Simulation summary

| Compound | Space group | System | Method | Remark | Result | experiment |
|---|---|---|---|---|---|---|
| O8 Sn1 V3 | P1, #1 | Ga(V) center (site 3 of 3), 1 in 9 | HSE | - | computed largest gap near E_F 2.314 eV; computed energy separation between the highest filled and lowest empty states 2.314 eV; net spin magnetisation per cell 7 Bohr magnetons; maximum atom-resolved spin moment 0.871 Bohr magnetons | - |
| YScAl2N4 | P2/m | Mg substituting for Sc, 1 in 4 | GGA-PBEsol | - | computed largest gap near E_F 0.817 eV; computed energy separation between the highest filled and lowest empty states 0.000 eV | - |
| Al2 Ga1 In1 Sb4 | I4̄, #82 | - | HSE | doubtful: the step to a band edge, which was taken from another method's bands, may not hold here | computed largest gap near E_F 1.289 eV; computed energy separation between the highest filled and lowest empty states 1.289 eV | - |
| HfTi5N4O6 | Cm | - | GGA-PBEsol | - | computed largest gap near E_F 1.648 eV; computed energy separation between the highest filled and lowest empty states 1.648 eV | - |
| Sr₂SnO₄ (strontium orthostannate) | P4₂/ncm, #138 | Na(Sr) center, 1 in 8 | HSE | - | computed largest gap near E_F 3.215 eV; computed energy separation between the highest filled and lowest empty states 0.791 eV; net spin magnetisation per cell 1 Bohr magnetons; maximum atom-resolved spin moment 0.464 Bohr magnetons | undoped Sr2SnO4 (Cmce): optical gap = 4.6 eV (roughly, at an unstated temperature, by optical absorption) |
| orthorhombic beryllium silicon nitride | - | As(Si) center, 1 in 8 | GGA-PBEsol | - | computed largest gap near E_F 2.955 eV; computed energy separation between the highest filled and lowest empty states 0.315 eV | - |
| M-type gadolinium tantalate | - | Cr(Ta) center, 1 in 4 | PBE0 | doubtful | computed largest gap near E_F 3.277 eV | - |
| O4 Rh1 Sb1 | I4₁md, #109 | V(Rh)⁰ center, 24-atom cell | r2SCAN+D3(BJ) | - | computed largest gap near E_F 0.813 eV; computed energy separation between the highest filled and lowest empty states 0.000 eV | - |
| Ba1 Pb2 S3 | P3̄m1, #164 | V(Pb)⁰ center, 24-atom cell | AM05 | - | computed largest gap near E_F 1.169 eV; computed energy separation between the highest filled and lowest empty states 0.258 eV | - |
| Ga3Al4PAs6 | Cm | - | HSE | - | computed largest gap near E_F 2.093 eV; computed energy separation between the highest filled and lowest empty states 2.093 eV | - |
| 4H-germanium | - | - | mBEEF | - | computed largest gap near E_F 0.364 eV; computed energy separation between the highest filled and lowest empty states 0.364 eV | - |
| ferroelectric LiNbO3 | R3c | Cr substituting for Nb, 1 in 8 | DD-RSH-CAM | doubtful | computed largest gap near E_F 3.569 eV | undoped LiNbO3 (R3c): optical gap = 3.8 eV (single crystal, onset of fundamental absorption, approximate) |
| Ge4 Se1 Te3 | Pm, #6 | Br(Se) center, 1 in 4 | HSE | - | computed largest gap near E_F 0.573 eV; computed energy separation between the highest filled and lowest empty states 0.000 eV | - |
| Na1 Pb26 Se27 | Fm3̄m, #225 | - | vdW-DF3-opt1 | - | computed largest gap near E_F 0.447 eV; computed energy separation between the highest filled and lowest empty states 0.000 eV | - |
| CaSb2O4 | C2/m | neutral H interstitial, 28-atom cell | PBEsol+D3(BJ) | doubtful | computed largest gap near E_F 1.928 eV; computed energy separation between the highest filled and lowest empty states 0.000 eV | - |
| O12 V5 | P1, #1 | - | HSE | - | computed largest gap near E_F 2.500 eV; computed energy separation between the highest filled and lowest empty states 2.500 eV; maximum atom-resolved spin moment 0.752 Bohr magnetons | - |
| Hf3VO8 | C2/m | P substituting for O (site 3 of 3), 1 in 32 | HSE | - | computed largest gap near E_F 1.536 eV; computed energy separation between the highest filled and lowest empty states 1.536 eV; net spin magnetisation per cell 3 Bohr magnetons; maximum atom-resolved spin moment 0.863 Bohr magnetons | - |
| wurtzite-derived zinc silicon nitride | - | vanadium-for-silicon substitution, 1 in 8 | r2SCAN+rVV10 | doubtful | computed largest gap near E_F 1.843 eV | - |
| Ga2 Mg1 Te4 | R3̄m, #166 | - | HSE06+D3(BJ) | - | computed largest gap near E_F 0.850 eV; computed energy separation between the highest filled and lowest empty states 0.850 eV | - |
| cubic hafnium(IV) nitride | I4̄3d, #220 | Bi(Hf) center, 1 in 12 | HSE | - | computed largest gap near E_F 0.597 eV; computed energy separation between the highest filled and lowest empty states 0.000 eV | undoped Hf3N4 (I-43d): band gap = 2.05 eV (soft X-ray absorption and emission spectroscopy) |
| Pb2STe | P-1 | - | DFT-LDA | - | computed largest gap near E_F 0.495 eV; computed energy separation between the highest filled and lowest empty states 0.495 eV | - |
| Ag2 Al1 F6 Na1 | R3̄, #148 | - | HSE | - | computed largest gap near E_F 4.433 eV; computed energy separation between the highest filled and lowest empty states 4.433 eV | - |
| Ba3 Ni1 O4 | R3̄c, #167 | Cr(Ni) center, 1 in 4 | r2SCAN+rVV10 | - | computed largest gap near E_F 0.790 eV; computed energy separation between the highest filled and lowest empty states 0.163 eV | - |
| ilmenite-type magnesium titanate | - | Ag(Ti) center, 1 in 8 | HSE | - | computed largest gap near E_F 2.450 eV; computed energy separation between the highest filled and lowest empty states 0.964 eV; net spin magnetisation per cell 1 Bohr magnetons; maximum atom-resolved spin moment 0.292 Bohr magnetons | undoped MgTiO3 (geikielite, R-3): band gap = 3.7 eV |
| Ga4PAs2Sb | Pm | Se substituting for As (site 1 of 2), 1 in 8 | HSE | - | computed largest gap near E_F 0.457 eV; computed energy separation between the highest filled and lowest empty states 0.000 eV | - |
| CdSe (cadmium selenide) | R3m, #160 | - | DD-RSH-CAM | - | computed largest gap near E_F 1.963 eV; computed energy separation between the highest filled and lowest empty states 1.963 eV | CdSe (phase not stated): band gap = 1.8 eV (300 K, direct; wurtzite or zinc blende not distinguished) |
| zincblende gallium antimonide | - | Zr(Ga) center, 1 in 16 | r2SCAN+D3(BJ) | - | computed largest gap near E_F 0.501 eV; computed energy separation between the highest filled and lowest empty states 0.000 eV | undoped GaSb (cubic, F-43m): band gap = 0.7 eV (300 K) |
| C1 Ge5 Si6 | C222, #21 | Oᵢ⁰ center, 24-atom cell | HSE | - | computed largest gap near E_F 0.840 eV; computed energy separation between the highest filled and lowest empty states 0.840 eV | - |
| 4H-silicon carbide | - | Na(Si) center (site 2 of 2), 1 in 16 | PBE0 | doubtful | computed largest gap near E_F 0.966 eV; net spin magnetisation per cell 0.500 Bohr magnetons; maximum atom-resolved spin moment 0.120 Bohr magnetons | undoped SiC (4H, P63mc): band gap = 3.26 eV (300 K) |
| Cu1 F5 Hg1 | P1̄, #2 | Hg(Cu)⁰ center, 28-atom cell | GGA-PBEsol | doubtful: the moment doesn't fit the electron count, so bands are partly filled on this k-mesh | computed largest gap near E_F 1.012 eV; computed energy separation between the highest filled and lowest empty states 0.000 eV | - |
| Zn2GeO4 | R-3 | - | HSE | - | computed largest gap near E_F 4.043 eV; computed energy separation between the highest filled and lowest empty states 4.043 eV | band gap = 4.4 eV (powder, diffuse reflectance) |
| stannite-type Cu₂HgSnTe₄ | - | Ru(Sn) center, 1 in 4 | HSE | - | computed largest gap near E_F 0.465 eV; computed energy separation between the highest filled and lowest empty states 0.465 eV; net spin magnetisation per cell 0.000 Bohr magnetons; maximum atom-resolved spin moment 0.007 Bohr magnetons | - |